First-principles data

AuCo [No. 123] / PBE / volume: 15 Å^3/atom
Fe2P-type GePd2 / PBEsol / volume: 15 Å^3/atom
AlGaInO6Sc [No. 146] / r2SCAN / volume: 10 Å^3/atom
hcp nickel / PBEsol / volume: 10 Å^3/atom [lab value: Ni (Fm-3m): volume = 10.94 Å³/atom (293 K, diffraction)]
cubic magnesium silicide / r2SCAN / volume: 21 Å^3/atom [lab value: volume = 21.34 Å³/atom (diffraction)]
TiSn3O8 [C222] / MACE-MPA-0 (machine-learned potential) / volume: 14 Å^3/atom
HgZnS2 [R3m] / MACE-MPA-0+D3(BJ) (machine-learned potential) / volume: 23 Å^3/atom
K2TaNbO6 [Fm-3m] / r2SCAN / volume: 13 Å^3/atom
TiBr3 [R-3] / PBE+D3(BJ) / volume: 27 Å^3/atom [lab value: volume = 28.21 Å³/atom (diffraction)]
Hf3S8Zr [No. 10] / PET-OMat-S+D3(BJ) (machine-learned potential) / volume: 22 Å^3/atom
CdLi3 [No. 225] / LDA / volume: 16 Å^3/atom
weberite-type La3O7Ta / r2SCAN / volume: 15 Å^3/atom
lanthanum yttrium oxide [No. 11] / PBEsol / volume: 15 Å^3/atom
CdO2Zn [No. 115] / SevenNet-l3i5 (machine-learned potential) / volume: 15 Å^3/atom
Ga8Al2As3PSb6 [P1] / PET-MAD-S 1.6+D3(BJ) (machine-learned potential) / volume: 26 Å^3/atom
CaGeHNi [No. 129] / PBEsol / volume: 15 Å^3/atom [lab value: volume = 15.56 Å³/atom (diffraction)]